Calculated properties

Within r2SCAN, Mo2O6·H2O in R3, No. 146 is found to have a volume of 14 Å³ per atom. MoCrB2 in I4_1md, No. 109 was studied in PBE, where its volume equals 9 Å³ per atom. Within r²SCAN+U, MnCrO3 in P-1 is found to have a volume of 10 Å³ per atom. chalcopyrite beryllium silicon nitride in I-42d, No. 122 was studied in r2SCAN, where its volume equals 8 Å³ per atom. Measurements on BeSiN2 (Pna21) find a volume of 8.36 Å³/atom (diffraction). Ba4Sb2O in P4/nmm, No. 129 was studied in r2SCAN, where its volume equals 37 Å³ per atom. As measured, Ba4Sb2O (I4/mmm) has a volume of 33.55 Å³/atom (diffraction). GdNiH3 in Cmcm, No. 63 was studied in r2SCAN, where its volume equals 10 Å³ per atom. SrZn4 in I4/mmm, No. 139 was studied in r2SCAN, where its volume equals 20 Å³ per atom. CsFeO2 in I-42d, No. 122 was studied in r²SCAN+U, where its volume equals 19 Å³ per atom. Within r2SCAN, CsNaCdO2 in I-4m2, No. 119 is found to have a volume of 20 Å³ per atom. LiInSn2Se4 in C2/m, No. 12 was studied in r²SCAN+rVV10, where its volume equals 25 Å³ per atom. Within r2SCAN, LiCaFeAs2 in P4/nmm, No. 129 is found to have a volume of 18 Å³ per atom. Within r²SCAN+rVV10, CaTaN2 in R-3m is found to have a volume of 12 Å³ per atom. Within r²SCAN+rVV10, NaCu2S2 in P-3m1, No. 164 is found to have a volume of 17 Å³ per atom. Zr(HPO3)2 (zirconium phosphite) in P-3m1, No. 164 was studied in r2SCAN, where its volume equals 13 Å³ per atom. In experiments on Zr(HPO3)2 (P-3m1), the volume is 12.89 Å³/atom (diffraction). Within r²SCAN+rVV10, Ba4Bi3 in I-43d, No. 220 is found to have a volume of 42 Å³ per atom. In experiments on Ba4Bi3 (I-43d), the volume is 41.94 Å³/atom (diffraction). Ra10V6O25 in P-6, No. 174 was studied in r2SCAN, where its volume equals 20 Å³ per atom. Within r2SCAN, LiAg3 in Pm-3m, No. 221 is found to have a volume of 17 Å³ per atom. CsCaICl2 in Cmcm, No. 63 was studied in r²SCAN+rVV10, where its volume equals 35 Å³ per atom. CaPt4Si4 in I4/m, No. 87 was studied in PBE, where its volume equals 20 Å³ per atom. D023 Pd3In was studied in r2SCAN, where its volume equals 16 Å³ per atom. NaGaI3Cl in P2_1/c, No. 14 was studied in PBEsol, where its volume equals 36 Å³ per atom. Y3CdO in Pm-3m was studied in r2SCAN, where its volume equals 22 Å³ per atom. Within r2SCAN, WC-type HfS in P-6m2 is found to have a volume of 17 Å³ per atom. ordered Rb0.5Na1.5Hg in P6/mmm, No. 191 was studied in r2SCAN, where its volume equals 34 Å³ per atom.